Ge3Si4 in R-3m, rhombohedral; PET-MAD-S 1.6 (machine-learned potential); lattice thermal conductivity at 300 K, averaged over x, y and z 70.59 W m-1 K-1; lattice thermal conductivity κ_⊥ (normal to c) at 300 K 77.94 W m-1 K-1; c-axis phonon thermal conductivity κ_ph at T = 300 K 55.88 W m-1 K-1; average lattice thermal conductivity of the isotopically pure crystal at 300 K 82.23 W m-1 K-1
Ba2Au4ZnGaIn2 in C222, orthorhombic; r2SCAN+SOC; V/N 24.5 Å³/atom
Fr2KYCl6 in Fm-3m, cubic; PET-MAD-S 1.6 (machine-learned potential); frequency of the lowest Γ-point optical mode (negative values denote imaginary frequencies) 11.76 cm^-1
MoPtNi2 in Pmm2, orthorhombic; GGA-PBEsol; electronic density of states near the Fermi level (within about 0.2 eV) 0.818 states/eV per atom; mean Fermi velocity ⟨v_F⟩ 3.605 10⁵ m/s; Hill-averaged shear modulus G_H 115.8 GPa; Young's modulus (Voigt–Reuss–Hill average) 303.2 GPa; Drude plasma energy ħω_p averaged over directions 5.236 eV; product of resistivity and electron mean free path, averaged over directions 8.280 10⁻¹⁶ Ω m²
Xe in P63/mmc; LDA; calculated smallest direct gap 5.851 eV [experimental value: Xe (Fm-3m): band gap = 9.3 eV (exciton series limit in absorption and reflection)]
AgTlI4 in I-4, at 3 GPa; r²SCAN; cell parameter a 6.052 Å; lattice constant c 11.74 Å; density 6.333 g/cm³; mean nearest-neighbour distance 2.773 Å; average distance from the Tl site to its 4 nearest neighbors 2.797 Å
GaAl2Sb3 in C2221, orthorhombic; r²SCAN; calculated smallest direct gap 1.235 eV
ordered Cd0.875Hg0.125S in P3m1, trigonal; r²SCAN; orientationally averaged effective hole mass (harmonic average) 0.421 m0